Simulation summary

| Formula | Symmetry | Case | Theory | Result | experiment |
|---|---|---|---|---|---|
| B20 nickel monosilicide | - | -1% strain applied along the [001] axis | DFT (PBE) | average DOS within approximately ±0.2 eV of the Fermi level 0.345 states/eV per atom; energy difference ΔE with respect to the unstrained lattice 0.281 meV atom⁻¹; uniaxial normal stress (compression negative) -0.834 GPa | - |
| Ir₂ZnSi₂ | P3̄m1, No. 164 | (0001)-plane biaxial strain: +1.5%, cell clamped out of plane | DFT (PBE) | average DOS within approximately ±0.2 eV of the Fermi level 0.326 states/eV per atom; energy difference ΔE with respect to the unstrained lattice 8.120 meV atom⁻¹; half-trace of the in-plane stress tensor (compression negative) 5.633 GPa | - |
| Fe₇Ni | C2/m, No. 12 | +0.8% strain applied along the [100] axis | DFT (PBE) | average DOS within approximately ±0.2 eV of the Fermi level 0.883 states/eV per atom; spin polarization near the Fermi level -2.88 %; largest on-site spin moment 2.530 μ_B; energy difference ΔE with respect to the unstrained lattice 0.476 meV atom⁻¹; uniaxial normal stress (compression negative) 1.983 GPa | - |
| Nb₂PbS | Imm2, No. 44 | - | revTPSS | average DOS within approximately ±0.2 eV of the Fermi level 0.701 states/eV per atom; Fermi-surface average of vF 2.751 10⁵ m/s | - |
| ordered TiS₀.₅Se₁.₅ | - | atomically thin sheet | DFT (PBE) | average DOS within approximately ±0.2 eV of the Fermi level 0.247 states/eV per atom | - |
| CoPt₂NiSi₄ | Pm, No. 6 | (001) biaxial strain, ε = +1.5% | DFT-LDA | average DOS within approximately ±0.2 eV of the Fermi level 0.309 states/eV per atom | - |
| Ru₂Co₄NiPt | P2/m, No. 10 | - | DFT-LDA | average DOS within approximately ±0.2 eV of the Fermi level 1.604 states/eV per atom; spin polarization near the Fermi level -12.11 %; largest on-site spin moment 1.513 μ_B | - |
| ordered RuGe₀.₅Si₀.₅ | Pmc2₁, No. 26 | - | DFT (PBEsol) | average DOS within approximately ±0.2 eV of the Fermi level 0.709 states/eV per atom | - |
| L10 NiFe | - | - | DFT (PBE) | average DOS within approximately ±0.2 eV of the Fermi level 0.589 states/eV per atom; Fermi-surface average of vF 5.015 10⁵ m/s; spin polarization near the Fermi level -43.91 %; largest on-site spin moment 2.691 μ_B | NiFe (alloy, Fm-3m): ordered moment = 2.6 μB (for Fe, neutron diffuse scattering) |
| Si₂GeC | P4̄m2, No. 115 | -1.6% strain applied along the [110] axis | DFT (PBEsol) | average DOS within approximately ±0.2 eV of the Fermi level 0.228 states/eV per atom; Fermi-surface average of vF 5.430 10⁵ m/s | - |
| WHfS₂Te₂ | P6̄m2, No. 187 | (0001) biaxial strain, ε = +0.5% | DFT-LDA | average DOS within approximately ±0.2 eV of the Fermi level 0.408 states/eV per atom | - |
| CsLiCuF₄ | P4/mmm, No. 123 | - | r2SCAN meta-GGA | average DOS within approximately ±0.2 eV of the Fermi level 0.100 states/eV per atom; spin polarization near the Fermi level -100 %; largest on-site spin moment 0.762 μ_B | - |
| HfMo₂WN₂ | P4mm, No. 99 | - | LAK | average DOS within approximately ±0.2 eV of the Fermi level 0.325 states/eV per atom | - |
| TaReS₄ | P6̄m2, No. 187 | at a pressure of 2 GPa | rev-vdW-DF2 | average DOS within approximately ±0.2 eV of the Fermi level 0.756 states/eV per atom | - |
| CrVO₃ | R3c, No. 161 | +1.5% shear, axes [11̄00] and [112̄0] | DFT-LDA | average DOS within approximately ±0.2 eV of the Fermi level 0.507 states/eV per atom; spin polarization near the Fermi level -99.99 %; largest on-site spin moment 2.250 μ_B | - |
| Ni3Sn3Sb | Cm | +1% biaxial strain in the (100) plane | DFT (PBE) | average DOS within approximately ±0.2 eV of the Fermi level 0.463 states/eV per atom; energy difference ΔE with respect to the unstrained lattice 1.686 meV atom⁻¹; half-trace of the in-plane stress tensor (compression negative) 1.509 GPa | - |